Simulation summary

SevenNet-l3i5 (machine-learned potential) run on RhPtGa2 in P4/mmm (remark: without LO-TO splitting) finished: highest zone-center phonon frequency = 200 cm⁻¹
DFT-PBEsol run on Sn5Si3 in P-43m (remark: without LO-TO splitting) finished: highest zone-center phonon frequency = 326 cm⁻¹
MACE-MPA-0+D3(BJ) (machine-learned potential) run on HfSSe in P3m1, (0001) in-plane biaxial strain of -1.2% (remark: without LO-TO splitting) finished: highest zone-center phonon frequency = 316 cm⁻¹
DFT-r2SCAN run on TiSiC2 in P3m1 (remark: without LO-TO splitting) finished: highest zone-center phonon frequency = 822 cm⁻¹
DFT-PBE run on zincblende GaAs in F-43m, (001) in-plane biaxial strain of -1% (remark: without LO-TO splitting) finished: highest zone-center phonon frequency = 261 cm⁻¹ [lab value: unstrained GaAs (F-43m): highest zone-centre phonon 269 cm⁻¹ (far-infrared ellipsometry)]
DFT-PBEsol run on monoclinic LiBO2, 4 GPa (remark: without LO-TO splitting) finished: highest zone-center phonon frequency = 1471 cm⁻¹
PET-OMat-S (machine-learned potential) run on RbPbF3 in Pm-3m, 2 GPa (remark: without LO-TO splitting) finished: highest zone-center phonon frequency = 223 cm⁻¹
DFT-r2SCAN run on half-Heusler TiCoSb, [110] axis strained uniaxially by -1.2% (remark: without LO-TO splitting) finished: highest zone-center phonon frequency = 267 cm⁻¹ [lab value: unstrained TiCoSb (half-Heusler, F-43m): highest zone-centre phonon 264 cm⁻¹ (300 K, Raman spectroscopy)]
MACE-MPA-0 (machine-learned potential) run on TiSn2SiO8 in C2/m (remark: without LO-TO splitting) finished: highest zone-center phonon frequency = 777 cm⁻¹
PET-OMat-S+D3(BJ) (machine-learned potential) run on Ge5SiN8 in R-3m (remark: without LO-TO splitting) finished: highest zone-center phonon frequency = 836 cm⁻¹
PBE+D3(BJ) run on Ga2SeS in R3m (remark: without LO-TO splitting) finished: highest zone-center phonon frequency = 332 cm⁻¹ [lab value: GaSe0.5S0.5 (alloy, layered hexagonal, P63/mmc): highest zone-centre phonon 340 cm⁻¹ (Raman spectroscopy)]
DFT-PBEsol run on In3GaSb2P2 in Cmm2, 4 GPa (remark: without LO-TO splitting) finished: highest zone-center phonon frequency = 323 cm⁻¹